When Sr2Zn4Ga3Sn in P-4m2, tetragonal (under an applied pressure of 6 GPa) is calculated with MN15-L, the calculated band gap is 0.00 eV. When VGaF3 in Pm-3m, cubic (under biaxial strain of +2% in the (001) plane) is calculated with DFT (LDA), the largest spin moment on one atom is 2.095 μB. We ran hybrid DFT (HSE06) on MnFeHfSi2 in I-4m2, tetragonal (remark: doubtful: it relaxed to a cell whose proportions differ from the given one's by over 8%) and found that its volume is 14.8 Å³ per atom. We ran PBEsol+U on Gd2CN2O2 in P-3m1, trigonal and found that its net moment is 2.00 μB per atom. When Mg2AsN3 in Cmc2_1, orthorhombic is calculated with PET-OMat-S (machine-learned potential), the lowest optical phonon at the zone centre (negative if imaginary) is 176.8 cm⁻¹. When U2Ru2Ga in P4/mbm is calculated with DFT (r2SCAN), the density of states within about 0.2 eV of the Fermi level is 1.391 states/eV per atom. We ran hybrid DFT (HSE06) on CoAl2SO8 in Cmmm (+0.8% biaxial strain in the (001) plane) and found that its volume is 8.4 Å³ per atom. When MgTa2B6 in P6/mmm, hexagonal is calculated with GAM, the calculated band gap is 0.00 eV. When TiCrNb2C4 in C2/m, monoclinic is calculated with DFT-PBEsol, the energy of formation is -0.50 eV per atom. We ran PBEsol+DMFT on Mo2InGaO8 in Imm2, orthorhombic (under an applied pressure of 7.5 GPa) and found that its largest lasting moment of a d shell in the paramagnet is 1.338 μB and its largest instantaneous moment of a d shell is 1.940 μB. We ran SCAN on BaGe3O4 in P-62c, hexagonal (under biaxial strain of +0.8% in the (10-10) plane) and found that its calculated band gap is 2.51 eV. When GeI2 in P63mc is calculated with r2SCAN+rVV10, the calculated smallest direct gap is 2.219 eV. Experiment gives GeI2 (P-3m1) a band gap of 2.59 eV (optical measurement). We ran mTASK on C12H16CdN2S8 in C2/m, monoclinic and found that its calculated smallest direct gap is 2.217 eV. We ran DFT (r2SCAN) on zirconium orthogermanate in I-4m2, tetragonal and found that its mean electron mass is 0.59 electron masses. When Co4Pd in I4/mmm, tetragonal (under biaxial strain of +0.75% in the (100) plane) is calculated with DFT-PBEsol, the density of states within about 0.2 eV of the Fermi level is 1.093 states/eV per atom, the spin polarisation near the Fermi level is -71.14 %, the largest spin moment on one atom is 1.822 μB, the energy relative to the unstrained cell is 1.773 meV/atom and the mean in-plane stress, positive in tension is 3.100 GPa. We ran PET-OMat-S (machine-learned potential) on Cu2PbTe3 in Imm2 and found that its bulk modulus is 43 GPa. We ran hybrid DFT (HSE06) on CsMnFeCl6 in P312, trigonal (remark: not the ground state) and found that its largest spin moment on one atom is 4.613 μB. When SrPbH2O2ClBr in P3m1, trigonal is calculated with DFT (LDA), the hole mass (harmonic mean over directions) is 1.826 m_e. When Pb3CdSnS5 in R3m, rhombohedral is calculated with AK13, the hole mass (harmonic mean over directions) is 0.320 m_e. When vacancy-ordered double perovskite cesium hexabromoplatinate(IV) is calculated with MACE-MPA-0 (machine-learned potential), the volume is 38.0 Å³ per atom. We ran hybrid DFT (HSE06) on stannic selenide in Pa-3, cubic (remark: doubtful: it includes the strain energy of another functional's geometry) and found that its energy of formation is -0.20 eV per atom. Experiment gives SnSe2 (P-3m1) a formation enthalpy of -124.7 kJ/mol (298 K). When La3CuGeS7 in P6_3, hexagonal (in the La3CuPbS7 lattice) is calculated with DFT-PBEsol, the hole mass (harmonic mean over directions) is 1.059 m_e. When Sc3VIr4 in R-3m, rhombohedral is calculated with SevenNet-0 (machine-learned potential), the bulk modulus is 177 GPa. When Mo2Re2S3Te5 in P3m1, trigonal is calculated with rVV10, the volume is 23.2 Å³ per atom. We ran HSE06@PBE on GaAlN2 in Cm (+1.5% biaxial strain in the (100) plane) and found that its calculated smallest direct gap is 3.992 eV. When In2Ga2GeO8 in C2/m, monoclinic (under biaxial strain of -3% in the (001) plane) is calculated with DFT (r2SCAN), the energy relative to the unstrained cell is 19.88 meV/atom and the mean in-plane stress, positive in tension is -7.927 GPa. We ran PET-OMat-S (machine-learned potential) on Mg2Cd2S3Se in Amm2, orthorhombic and found that its volume is 25.5 Å³ per atom. When C18H18Br2N2O2 in P-1, triclinic is calculated with r2SCAN+D3(BJ), the volume is 10.0 Å³ per atom. In experiments on it, the volume is 10.70 Å³/atom (296 K, diffraction). When Zr3TiTa2Ge4 in Amm2, orthorhombic is calculated with DFT (r2SCAN), the energy of formation is -0.74 eV per atom. When Ti4V2Ge5 in Ibam is calculated with PET-OMat-S (machine-learned potential), the energy of formation is -0.61 eV per atom. We ran PET-OMAD-S (machine-learned potential) on Hg2Mg5S4Se3 in R3m, rhombohedral and found that its shear modulus (Hill average) is 13.94 GPa, its Young's modulus (Hill average) is 38.34 GPa, its elastic constant C11 is 71.54 GPa, its elastic constant C12 is 46.12 GPa, its elastic constant C13 is 36.88 GPa and its elastic constant C33 is 79.01 GPa. When YCu2Sn2 in P4/nmm (-2% biaxial strain in the (001) plane) is calculated with DFT (r2SCAN), the density of states within about 0.2 eV of the Fermi level is 0.322 states/eV per atom and the mean in-plane stress, positive in tension is -2.202 GPa.